DFT results

* cubic manganese nitrate (Mn(NO3)2) in Pa-3: HSE06 calculated band gap E_g 4.3 eV
* MnGe2Se4 in C2/m, (201) surface: r2SCAN+rVV10 E_surf 0.3 J/m2
* LaVO3 in Pnma: r2SCAN crystal density 6.56 g cm⁻³, decomposition energy (negative if stable) -53 meV/atom, E_coh per atom 6.71 eV per atom
* zinc-blende BP in F-43m: r2SCAN atomic volume 12 Å3/atom; vs experimental value: volume 11.77 Å³/atom (diffraction)
* monoclinic O5PSb in C2/c: r2SCAN total magnetic moment per atom 0.0 μB/atom
* monoclinic tin niobate (SnNb2O6) in C2/c: HSEsol formation enthalpy -2.5 eV per atom
* niobium iron antimonide half-Heusler, (110) surface plane, spin-restricted: r2SCAN E_surf 2.1 J/m2
* Ba3Zn5In2O11 in F-43m: r2SCAN formation enthalpy -2.1 eV per atom
* monoclinic Bi5NaO18Ta4 in Cm: r2SCAN ε_STH − ε_VBM 1.49 eV, stabilisation energy of the self-trapped hole relative to the delocalised hole 0.472 eV
* orthorhombic Be3Ga2Nb3 in Cmcm, (114) surface plane: r2SCAN E_surf 2.5 J/m2
* tetragonal Ir2P2Pm in P4/nmm: RPBE (remark: −0.26 eV and −0.18 eV on other faces) nitrogen adsorption energy calculated with the RPBE functional 0.45 eV
* monoclinic Ga4Pd7Sm3 in C2/m: r2SCAN atomic volume 18 Å3/atom
* rhombohedral C16CdCo15O48 in R-3: r2SCAN+U atomic volume 10 Å3/atom
* rhombohedral O11Ta2W2 in R-3m: r2SCAN+rVV10 atomic volume 15 Å3/atom
* tetragonal AgAlCdTe3 in P-4: r2SCAN+rVV10 atomic volume 32 Å3/atom
* tetragonal O4Sn2Ti in P42/mbc: PBEsol formation enthalpy -2.1 eV per atom
* rhombohedral Ba3Ga4O9 in R-3m: r2SCAN formation enthalpy -2.4 eV per atom
* orthorhombic Cu2PSe3 in Pnnm: r2SCAN+rVV10 atomic volume 21 Å3/atom
* orthorhombic strontium zinc oxide (SrZnO2) in Pnma, interstitial Mg atom (Mg(i)): r2SCAN (remark: with one Zn atom pushed out of its site) insertion voltage for a single Mg atom -0.70 V, volume occupied by a single inserted Mg atom 24.9 Å^3
* PbTb4Te3 in Pm-3m, neutral Te vacancy: r2SCAN+rVV10 (remark: 4f moments left out) ΔM_tot per vacancy 0.00 μB
* orthorhombic HfN6Zr4 in Cmcm, isolated S solute atom: r2SCAN ΔH_sol(S on N site) -0.27 eV, E_sol(S_N) at the solubility limit 1.83 eV, volume change per S atom substituting for N 12.0 Å^3
* hexagonal Ga4GdNa in P-6m2: r2SCAN total magnetic moment per atom 0.0 μB/atom
* cubic GeMo in P213: r2SCAN modulus of rigidity 116 GPa, modulus of elasticity 292 GPa
* B20 AlPd, (110) surface plane: r2SCAN E_surf 1.8 J/m2
* tetragonal BeTe2Zn in I-42d: derived from HSE06, and from the study of doping limits (r2SCAN, against HSE06's band edges) doping-limit window width 2.56 eV
* monoclinic Cu16Hg7IrS8Si8Te24 in Cm, (110) surface plane: r2SCAN+rVV10 (remark: may be polar) E_surf 0.5 J/m2
* orthorhombic SbSc3Te2 in Immm: r2SCAN crystal density 5.55 g cm⁻³, decomposition energy (negative if stable) 43 meV/atom, E_coh per atom 4.45 eV per atom, DOS at E_F 0.64 per eV per atom
* orthorhombic AuK3Si4 in Pmmn: r2SCAN atomic volume 29 Å3/atom
* monoclinic Cu7Li3P4 in C2/m, (100) surface plane: RPBE hydrogen adsorption energy calculated with the RPBE functional -0.091 eV
* Sr2InTaO6 in I4/m: HSE06 calculated smallest direct gap 5.92 eV, calculated band-gap energy (incl. SOC) 5.89 eV; vs experimental value: Sr2InTaO6 (P21/c): band gap 3.84 eV (powder, diffuse reflectance)
* tetragonal Ge3Ta5 in I4/mcm, (211) surface plane: r2SCAN E_surf 2.1 J/m2
* rhombohedral AsInTe3 in R3m: HSE06 calculated band gap E_g 0.4 eV